First-principles data

GaAl2As3 (P3m1) | GFN1-xTB (tight binding) | mean atomic volume: 22.4 Å³ per atom
Cd2AsCl (P3m1), at 4.5 GPa | PET-OMat-S (machine-learned potential) | mean atomic volume: 25.5 Å³ per atom
W2Ag (Fmmm) | DFT-PBEsol | mean atomic volume: 16.0 Å³ per atom
CaPbTi2O6 (P4mm), +1.5% axial strain in the [110] direction | DFT-PBE | mean atomic volume: 13.4 Å³ per atom
AlBNSb (P-6m2) | PBE+D3 | mean atomic volume: 17.2 Å³ per atom
Au3Se2 (P-421m) | DFT-PBEsol | mean atomic volume: 21.8 Å³ per atom
Na2Sb4O11 (R-3c), biaxial ε∥ = +2%, (10-10) plane | DFT-PBEsol | mean atomic volume: 12.3 Å³ per atom
rock-salt zirconium mononitride | DFT-r2SCAN | mean atomic volume: 12.1 Å³ per atom; vs experiment: volume = 11.99 Å³/atom (diffraction)
Ga2PAs (P-4m2) | SevenNet-l3i5+D3(BJ) (machine-learned potential) | mean atomic volume: 21.4 Å³ per atom
KLiHfN2 (P-4m2) | PET-OMat-S (machine-learned potential) | mean atomic volume: 17.5 Å³ per atom
NiAs-type magnesium selenide | r2SCAN+D3(BJ) | mean atomic volume: 20.2 Å³ per atom
HgMgSeTe (Pmm2) | SCAN | mean atomic volume: 30.6 Å³ per atom
NaNdS2 (R-3m), -0.5% biaxial strain in the (0001) plane | PET-OMat-S+D3(BJ) (machine-learned potential) | mean atomic volume: 23.4 Å³ per atom
GeSi3 (P-4m2) | GFN1-xTB (tight binding) | mean atomic volume: 22.6 Å³ per atom
ThCr2Si2-type BaNi2As2 | SevenNet-0 (machine-learned potential) | mean atomic volume: 20.4 Å³ per atom
TiWO5 (I4mm), pressure: 5 GPa | DFT-PBEsol | mean atomic volume: 16.6 Å³ per atom
TaNbO5 (Pmm2), -1% axial strain in the [001] direction | SevenNet-0+D3(BJ) (machine-learned potential) | mean atomic volume: 12.7 Å³ per atom
Cs2CuAlI6 (P4/mmm) | PET-OMAD-S (machine-learned potential) | mean atomic volume: 35.6 Å³ per atom
HfGeSi2O8 (Imm2) | DFT-PBEsol | mean atomic volume: 9.5 Å³ per atom
PbSc2ZrO6 (R32) | DFT-PBEsol | mean atomic volume: 12.7 Å³ per atom
Zn5S4Te (I-4m2) | DFT-PBE | mean atomic volume: 21.9 Å³ per atom
Ba2TiPbO6 (Amm2) | DFT-r2SCAN | mean atomic volume: 14.6 Å³ per atom
MnB2 (manganese diboride) (P6/mmm), biaxial ε∥ = +1.5%, (0001) plane | DFT-PBEsol | mean atomic volume: 7.6 Å³ per atom; vs experiment: unstrained MnB2 (P6/mmm): volume = 7.92 Å³/atom (diffraction)
sanmartinite (zinc tungsten oxide) | PET-OMAD-S+D3(BJ) (machine-learned potential) | mean atomic volume: 10.8 Å³ per atom; vs experiment: volume = 11.03 Å³/atom (diffraction)